{"compound": "Ta3Nb2Ag", "space_group": "P4/mmm", "method": "r²SCAN+SOC", "calculated E_gap [eV]": 0.0}
{"compound": "Al3P2As", "space_group": "P3m1", "method": "r²SCAN+rVV10", "conduction-band effective mass [mₑ]": 0.32}
{"compound": "SnPtS2Te2", "space_group": "P3m1", "method": "rVV10", "remark": "doubtful: it relaxed to a cell whose proportions differ from the given one's by over 8%; without LO-TO splitting", "top zone-centre optical mode [cm-1]": 256}
{"compound": "Nb4S3Se5", "space_group": "P3m1", "system": "+1.2% uniaxial strain along [1-100]", "method": "HSE06+D3(BJ)", "calculated E_gap [eV]": 0.0}
{"compound": "TiAu3", "space_group": "I4/mmm", "method": "GGA-PBEsol", "phonon-limited basal-plane resistivity at 300 K [μΩ·cm]": 32.69, "ρ_ph(300 K) along c [μΩ·cm]": 45.31, "electron-phonon coupling strength λ": 0.504, "electron mean free path at 300 K [nm]": 3.708}
{"compound": "hexagonal MnCoGe", "space_group": "P63/mmc", "system": "+3% uniaxial strain along [11-20]", "measured": "MnCoGe (hexagonal Ni2In-type, P63/mmc): ordered moment 2.4 μB (for Mn, NMR)", "method": "GGA-PBEsol", "DOS within ~0.2 eV of E_F [states/eV per atom]": 0.758, "spin polarization ratio near the Fermi energy [%]": -6.53, "largest atomic spin magnetic moment [Bohr magnetons]": 2.484, "strain energy [meV per atom]": 8.256, "uniaxial stress (tension positive) [GPa]": 7.369}
{"compound": "TiNiCuAl", "space_group": "F-43m", "system": "biaxial ε_∥ = -0.5%, (001) plane", "method": "SCAN+rVV10", "DOS within ~0.2 eV of E_F [states/eV per atom]": 0.476, "Fermi-surface average of v_F [10⁵ m/s]": 3.449, "strain energy [meV per atom]": 0.406, "average of the two in-plane principal stresses (tension taken as positive) [GPa]": -0.904}
{"compound": "Si3CO8", "space_group": "P1", "method": "HSE", "calculated E_gap [eV]": 7.9}
{"compound": "Al2GeTe", "space_group": "I-42d", "method": "PET-OMAD-S (machine-learned potential)", "lowest Γ-point phonon frequency excluding acoustic modes (imaginary reported as negative) [cm-1]": 65.40, "direction-averaged lattice contribution to the thermal conductivity at 300 K [W m⁻¹ K⁻¹]": 17.61, "basal-plane (⊥ c) lattice thermal conductivity at T = 300 K [W m⁻¹ K⁻¹]": 18.22, "lattice thermal conductivity κ_L along c at 300 K [W m⁻¹ K⁻¹]": 16.37, "average κ_L at 300 K (isotopically pure) [W m⁻¹ K⁻¹]": 18.33}
{"compound": "Zr2N", "space_group": "P-3m1", "method": "LDA", "DOS within ~0.2 eV of E_F [states/eV per atom]": 1.029, "Fermi-surface average of v_F [10⁵ m/s]": 2.513}
{"compound": "Ni6BiSb", "space_group": "Cmmm", "method": "N12-SX", "calculated E_gap [eV]": 0.0}
{"compound": "BaPtBiO6", "space_group": "P312", "system": "+1% uniaxial strain along [11-20], other dimensions held", "method": "r²SCAN", "average nearest-neighbour interatomic distance [angstrom]": 2.072, "shortest Ba–X distance (X in the first shell) [angstrom]": 2.691, "maximum first-shell bond length around barium [angstrom]": 2.704}
{"compound": "Hg3Zn4Te7", "space_group": "I-4m2", "method": "Stillinger-Weber (force field)", "mean atomic volume [Å^3/atom]": 31}
{"compound": "SrAg2SnSi", "space_group": "I4mm", "system": "using the SrMg2SnSi cell parameters", "method": "r²SCAN", "remark": "doubtful", "DOS within ~0.2 eV of E_F [states/eV per atom]": 0.348}
{"compound": "rock-salt CdSe", "system": "biaxial ε_∥ = -1.2%, (110) plane", "measured": "unstrained CdSe (wurtzite, P63mc): zone-centre TO phonon 166 cm⁻¹ (single crystal, A1)", "method": "HSE", "remark": "without LO-TO splitting", "top zone-centre optical mode [cm-1]": 102}
{"compound": "Nb6BiSb", "space_group": "Pm-3", "method": "GGA-PBEsol", "bulk modulus K [GPa]": 182}
{"compound": "Cu2NiPt", "space_group": "P4/mmm", "system": "using the Cu2NiCo cell parameters", "method": "r²SCAN", "net spin moment [μB/atom]": 0.0}
{"compound": "Al5P4Sb", "space_group": "R3m", "method": "GGA-PBEsol", "DOS within ~0.2 eV of E_F [states/eV per atom]": 0.056, "G_VRH [GPa]": 37.74, "polycrystalline Young's modulus (Hill) [GPa]": 97.24, "stiffness matrix element C11 [GPa]": 130.2, "stiffness matrix element C12 [GPa]": 51.45, "stiffness matrix element C13 [GPa]": 43.58}
{"compound": "SnS2", "space_group": "Pna21", "method": "PET-MAD-S 1.6 (machine-learned potential)", "mean atomic volume [Å^3/atom]": 28}
{"compound": "HfZrSe3Te", "space_group": "P3m1", "system": "-0.75% uniaxial strain along [1-100]", "method": "r²SCAN+D3(BJ)", "mean atomic volume [Å^3/atom]": 27}
{"compound": "CuGaSiSe4", "space_group": "I-4", "method": "OFR2", "ΔE_f [eV atom⁻¹]": -0.5}
{"compound": "Cs2Mg2Si2O7", "space_group": "P-31m", "method": "r²SCAN", "ΔE_f [eV atom⁻¹]": -2.6}
{"compound": "LiCuSi4P6", "space_group": "Cm", "method": "HSE", "conduction-band effective mass [mₑ]": 0.33}
{"compound": "chalcostibite CuSbS2", "system": "uniaxial strain ∥ [010]: -2.4%, transverse dimensions constant", "measured": "CuSbS2 (orthorhombic chalcostibite, Pnma): highest zone-centre phonon 332 cm⁻¹ (film, Raman spectroscopy)", "method": "GGA-PBEsol", "remark": "without LO-TO splitting", "top zone-centre optical mode [cm-1]": 358}